Simulation summary

1. monoclinic MoFeLiO4Cl (No. 11): HSE mean atomic volume 15.4 Å³/atom [experimental value: volume = 15.05 Å³/atom (diffraction)]
2. zircon-type ScPO4 (I41/amd): r²SCAN total magnetic moment per atom 0.00 μ_B/atom
3. orthorhombic Ru2RhO6 (No. 58): r²SCAN total magnetic moment per atom 0.00 μ_B/atom
4. monoclinic Sn2CoO2F3 (No. 14): r2SCAN+U+rVV10 highest magnetic moment on any atom 2.64 Bohr magnetons, magnetisation μ0M 0.00 T, FM stabilisation energy against the most favourable competing order -12 meV per magnetic atom
5. tetragonal Co8MnLaSi4 (No. 140): r²SCAN shear modulus G 73 GPa, Young's modulus 195 GPa
6. hexagonal GaMn2NbC2 (No. 194): r²SCAN mean atomic volume 11.4 Å³/atom
7. BaSrHf2N4 (R-3m): r²SCAN total magnetic moment per atom 0.00 μ_B/atom
8. rhombohedral PdMnF6 (No. 148): r2SCAN+U shear modulus G 28 GPa, Young's modulus 66 GPa
9. ScMoCrMn3 (P63mc), u: 6.0, double counting: fixed, bands: r2scan, kelvin: 600: r2SCAN+DMFT at 600 K with U = 6 eV and a fixed double counting, paramagnetic DMFT gap in the paramagnetic phase 0.0 eV, maximum single-axis long-lived local moment of the paramagnetic phase from DMFT 0.92 Bohr magnetons, largest instantaneous local magnetic moment along one axis from DMFT 2.30 Bohr magnetons
10. rhombohedral Pb2CdAs2 (No. 166), (0001) facet: r2SCAN+rVV10 electron work function 3.46 eV
11. SrMnWO6 (P312): r2SCAN+U calculated band-gap energy 2.62 eV
12. orthorhombic NiLiOF (No. 26): r2SCAN+U shear modulus G 51 GPa, Young's modulus 130 GPa
13. triclinic MoW2NbTi10N14 (No. 1): r²SCAN mean atomic volume 9.7 Å³/atom
14. triclinic RuAu2O6 (No. 2): r²SCAN formation enthalpy -0.43 eV per atom
15. triclinic MoO5Se (No. 2): r2SCAN+rVV10 formation enthalpy -1.49 eV per atom
16. rhombohedral MoBO3 (No. 167): r2SCAN+U shear modulus G 81 GPa, Young's modulus 214 GPa
17. trigonal Ru34CoO2 (No. 164): r²SCAN mean atomic volume 13.1 Å³/atom
18. ScFeGa3 (Pm-3m): r²SCAN mean atomic volume 15.6 Å³/atom
19. orthorhombic Ni2La3SrN4 (No. 38): GGA-PBEsol highest magnetic moment on any atom 0.33 Bohr magnetons, magnetisation μ0M 0.00 T, abs(P(EF)) 0.00 %, FM stabilisation energy against the most favourable competing order -7 meV per magnetic atom
20. trigonal BeMn6Nb6Si3BP (No. 143): r²SCAN mean atomic volume 13.6 Å³/atom
21. triclinic Ti3Ca4Sr4Ge5O24 (No. 1), (1 -1 0) facet: r²SCAN E_surf 1.25 J m⁻²
22. rhombohedral InSbS (No. 166): r2SCAN+rVV10 shear modulus G 15 GPa, Young's modulus 37 GPa
23. V2PdAu2 (C2/m), double counting: fixed, bands: pbesol, kelvin: 600: PBEsol+DMFT at 600 K with a fixed double counting magnetic-ion character at the poorer band edge in DMFT, set to 0 if gapless or if a wide band determines the gap 0.00 %
24. tetragonal Fe4NaN4 (No. 87): GGA-PBEsol formation enthalpy -0.20 eV per atom
25. monoclinic Co2Fe6VO20P3 (No. 6): r2SCAN+U shear modulus G 48 GPa, Young's modulus 128 GPa
26. Zr4TaB2 (Pmmn): r²SCAN calculated band-gap energy 0.00 eV
27. monoclinic Fe4AgF14 (No. 15): r2SCAN+U maximum altermagnetic splitting ΔE_max 0.05 eV, mean altermagnetic spin-splitting energy ⟨ΔE⟩ 0.010 eV, energy of the lowest non-altermagnetic order relative to the lowest altermagnetic order 16.5 meV per magnetic atom
28. HgBeTe2 (P42/m), (101) surface: r2SCAN+rVV10 E_surf 0.27 J m⁻²
29. tetragonal Mn2Ba2OSe2F2 (No. 139): HSE calculated band-gap energy 2.66 eV
30. tetragonal In4Au2HgTe8 (No. 111): r²SCAN total magnetic moment per atom 0.00 μ_B/atom
31. Sc2O3 (R-3c): r²SCAN mass per unit volume 3.92 g/cc, E_compound − E_competing phases 37 meV atom⁻¹, cohesive energy Ec 7.14 eV per atom [experimental value: Sc2O3 (Ia-3): cohesive energy = 7.07 eV per atom (heats of formation); Sc2O3 (body-centred cubic, Ia-3): density = 3.864 g/cm³]
32. orthorhombic Pd2AgNa3Te4 (No. 31): r²SCAN r2SCAN-calculated ε_inf 11.11